Q: What does SevenNet-0+D3(BJ) (machine-learned potential) give for β-H₂CdO₂?
A: The V/N is 10.1 Å^3/atom.
Experiment gives H2CdO2 (Cm) a volume of 9.85 Å³/atom (diffraction).

Q: What does PET-OMat-S+D3(BJ) (machine-learned potential) give for 3R-WSe₂?
A: The V/N is 20.0 Å^3/atom.
Measurements on WSe2 (P63/mmc) find a volume of 20.26 Å³/atom (diffraction).

Task: estimate the HSE06@PBE result for ZnSnO₃ [C2/m].
Answer: calculated smallest valence-to-conduction band gap at the same k-point 2.394 eV
In experiments on ZnSnO3 (R-3), the optical gap is 3.7 eV (at an unstated temperature, by optical absorption).

Task: estimate the DFT (PBEsol) result for TaW2N3 [P-62c].
Answer: calculated band-gap energy 0.00 eV